DFT results

PET-OMat-S (machine-learned potential) gives YScGe (#129) a Hill-averaged shear modulus GH of 44.21 GPa, an E_Hill of 109.0 GPa, an elastic modulus C11 of 110.3 GPa, an elastic modulus C12 of 47.64 GPa, an elastic modulus C13 of 38.50 GPa and an elastic modulus C33 of 144.8 GPa.

BEEF-vdW gives GaAu2Sb (#166) an atomic volume of 22.3 Å3/atom.

HSE06 hybrid DFT predicts that CoGe4 (#68) has a calculated electronic band gap of 0.00 eV.

Experimentally, RuB2 (Pmmn) has a volume of 8.97 Å³/atom (diffraction). HISS gives RuB2 (Pmmn) an atomic volume of 8.7 Å3/atom.

DFT (PBEsol) gives AlSc2In2N5 (Imm2) a formation enthalpy of -0.93 eV per atom.

DFT (PBEsol) gives Cs2BiOF5 (#107) (at the lattice parameters of Cs2VOF5) an εs of 5.6.

r²SCAN+D3(BJ) gives TiSnPtTe6 (#156) a lowest ω_opt(Γ) (< 0 if imaginary) of 19.54 cm⁻¹.

r²SCAN+D3(BJ) gives SnGe2S5Te (#1) (remark: without LO-TO splitting) a top zone-centre optical mode of 356 cm⁻¹.

SevenNet-0 (machine-learned potential) predicts that CaAg2AlS4 (I-42m) has an atomic volume of 21.2 Å3/atom.

DFT (PBEsol) gives CaIrRhO6 (#149) (at the lattice parameters of BaIrRhO6) a net spin moment of 0.22 μB/atom.

DFT (PBEsol) gives Ti3CuAl2 (P4/mmm) a calculated electronic band gap of 0.00 eV.

DFT (PBEsol) gives MgTaPt2 (P4/mmm) an average DOS within approximately ±0.2 eV of the Fermi level of 0.364 states/eV per atom, an average Fermi velocity of 6.647 10⁵ m/s, a Hill-averaged shear modulus GH of 95.06 GPa, an E_Hill of 241.8 GPa, a free-carrier plasma energy averaged over all directions of 5.767 eV and a Drude ħω_p (ab-plane component) of 5.597 eV.